{"compound": "R-Nb2O5", "space_group": "#12", "method": "PW91", "mean electron mass [m_e]": 0.68, "expt.": "Nb2O5 (α): electron mass = 4 m_e (oxygen-deficient, n-type, Seebeck effect)"}
{"compound": "HfTi3AlN3", "space_group": "#164", "system": "+0.5% uniaxial strain along [0001]", "method": "DFT-LDA", "mean transverse strain [%]": -0.105}
{"compound": "ordered Ba0.5Ca0.5Hf0.5Zr0.5O3", "space_group": "#47", "method": "r2SCAN meta-GGA", "remark": "doubtful", "hole mass (harmonic mean over directions) [m_e]": 1.253}
{"compound": "BaSr2Ti3O9", "space_group": "P-3m1", "system": "-1% biaxial strain in the (11-20) plane", "method": "DFT (PBEsol)", "energy relative to the unstrained cell [meV/atom]": 2.926, "mean in-plane stress, positive in tension [GPa]": -3.965}
{"compound": "W3VS7Se", "space_group": "#156", "system": "-2.4% biaxial strain in the (0001) plane", "method": "PBE+D3(BJ)", "strain normal to the (0001) plane [%]": 0.787}
{"compound": "ordered Ga0.6Al0.4P0.6As0.4", "space_group": "#160", "system": "+4.5% shear strain between [0001] and [1-100]", "method": "DFT (PBEsol)", "mean distance to the nearest neighbour [Å]": 2.381, "shortest distance from Al to its first shell of neighbours [Å]": 2.367, "longest distance from Al to its first shell of neighbours [Å]": 2.437}
{"compound": "ordered SnS1.25Se0.75", "space_group": "#6", "system": "Pm order with 54% unlike pairs", "method": "PBE+D3(BJ)", "volume [Å³/atom]": 23.7}
{"compound": "ordered In0.5Ga0.5P", "space_group": "#156", "system": "-4.5% biaxial strain in the (0001) plane, other dimensions held", "method": "GW (G0W0@PBE)", "calculated band gap [eV]": 1.48, "expt.": "unstrained In0.5Ga0.5P (alloy, F-43m): band gap = 1.9 eV (298 K, direct, random alloy (disordered Ga/In))"}
{"compound": "Ti4VCN4", "space_group": "#71", "system": "+1.6% biaxial strain in the (001) plane", "method": "DFT (PBEsol)", "density of states within about 0.2 eV of the Fermi level [states/eV per atom]": 0.479, "energy relative to the unstrained cell [meV/atom]": 9.030, "mean in-plane stress, positive in tension [GPa]": 9.568}
{"compound": "La2Ge", "space_group": "#194", "method": "PW91", "calculated band gap [eV]": 0.00}
{"compound": "ordered Sc0.25In0.25Al0.5N", "space_group": "#39", "method": "PET-OMat-S (machine-learned potential)", "volume [Å³/atom]": 12.8}
{"compound": "InY6Li", "space_group": "#187", "system": "on the lattice of CaY6Li", "method": "DFT (PBE)", "elastic constant C33 [GPa]": 48.32, "elastic constant C44 [GPa]": 15.01}
{"compound": "zinc-blende ZnS", "space_group": "#216", "system": "-1.5% biaxial strain in the (001) plane", "method": "PET-OMat-S (machine-learned potential)", "volume [Å³/atom]": 19.9, "expt.": "unstrained ZnS (F-43m): volume = 19.09 Å³/atom (diffraction)"}
{"compound": "RuMg", "space_group": "#123", "method": "PET-OMAD-S (machine-learned potential)", "remark": "without LO-TO splitting", "top optical phonon [cm-1]": 331}
{"compound": "AuGaOTe", "space_group": "#160", "system": "at 2 GPa", "method": "DFT (PBE)", "calculated band gap [eV]": 0.00}
{"compound": "Li2CuBi", "space_group": "#225", "system": "at 4 GPa", "method": "DFT (PBEsol)", "density of states within about 0.2 eV of the Fermi level [states/eV per atom]": 0.314, "mean Fermi velocity [10⁵ m/s]": 7.768}
{"compound": "TaNbO5", "space_group": "Imma", "method": "r2SCAN meta-GGA", "calculated band gap [eV]": 2.21}
{"compound": "CoAuAs2S2", "space_group": "#4", "system": "+1.5% biaxial strain in the (010) plane", "method": "DFT (PBE)", "volume [Å³/atom]": 17.6}
{"compound": "kappa-Al2O3", "method": "r2SCAN meta-GGA", "longest distance from O to its first shell of neighbours [Å]": 2.242}
{"compound": "SnHf5N8", "space_group": "#166", "method": "DFT (PBEsol)", "calculated band gap [eV]": 1.43}
{"compound": "V2Se5", "space_group": "#65", "method": "DFT (PBEsol)", "calculated band gap [eV]": 0.00}
{"compound": "ordered Hf0.5Ti0.5O2", "space_group": "#113", "system": "+1.2% biaxial strain in the (001) plane", "method": "DFT (PBEsol)", "volume [Å³/atom]": 11.6}
{"compound": "Fe2Pb", "space_group": "#194", "method": "AM05", "net moment [μB/atom]": 1.53}
{"compound": "WMoO6", "system": "sheet, -2.4% uniaxial strain along a shortest lattice vector", "method": "HSE06@PBE", "calculated smallest direct gap [eV]": 4.110}